Computed values

Crystal, Space group, Case, Functional, Remark, Result, measured
YAuO2, R-3m, -, WC, -, conduction-band effective mass 0.39 m_0, -
Ga3Al4Sb7, I-4m2, -, r2SCAN meta-GGA, without LO-TO splitting, highest-frequency Γ mode without LO–TO splitting 340 cm⁻¹, -
ZrSc2Pt3Pd3In3, Imm2, -, r2SCAN meta-GGA, -, DOS within ~0.4 eV of EF 0.486 states/eV per atom, -
Ca2MoInN, P4/mmm, -, mBEEF, doubtful: the cell isn't fully relaxed, DOS within ~0.2 eV of EF 0.577 states/eV per atom; near-EF spin polarization -57.08 %; highest spin magnetic moment among all atomic sites 1.701 μB, -
rock-salt TiN, Fm-3m, -, HSE06 hybrid DFT, -, DOS within ~0.2 eV of EF 0.321 states/eV per atom; Fermi-surface average of vF 9.259 10⁵ m/s, -
Cd2OTe, P3m1, at p = 1 GPa, PET-MAD-S 1.6 (machine-learned potential), -, volume per atom 23.6 Å³/atom, -
Zn2HgAsI3, Pm, -, r2SCAN meta-GGA, -, frequency of the lowest Γ-point optical mode (negative values denote imaginary frequencies) 23.05 cm⁻¹, -
ZnAl2O4 spinel, -, ε_biax = -1.5% in the (001) plane, DFT (PBEsol), without LO-TO splitting, highest-frequency Γ mode without LO–TO splitting 767 cm⁻¹, "unstrained ZnAl2O4 (Fd-3m): highest zone-centre phonon = 758 cm⁻¹ (single crystal, Raman)"
ordered Zr0.5Ti0.5SeTe, P2/m, -, HSE06+D3(BJ), -, computed energy gap 0.00 eV, -
Sc2O2Se, P-3m1, "ε_[0001] = -1%, uniaxial", DFT (PBEsol), -, computed min. direct gap 2.026 eV, -
Ca3AuAl3Si2, P-62m, -, SCAN, -, ΔHf -0.66 eV per atom, -
ordered In0.5Ga0.5P0.5Sb0.25As0.25, P2, -, r²SCAN+rVV10, -, ΔHf -0.30 eV per atom, -
Ta3Rh, Pm-3n, -, r2SCAN meta-GGA, -, volume per atom 17.0 Å³/atom, -
SrCd5Se6, C2/m, -, r2SCAN meta-GGA, -, average bond length from Cd to its 6 closest atoms 2.869 Å, -
Cs2InScS4, P-3m1, -, r2SCAN meta-GGA, -, density 4.348 g/cm³; mean nearest-neighbour distance 2.851 Å; cell parameter a 3.916 Å; lattice parameter c 15.93 Å; ⟨d⟩ from the Cs site to its 6 NNs 3.438 Å, -
NaAlTe2, R-3m, -, DFT (PBEsol), -, bulk elastic modulus 37 GPa, -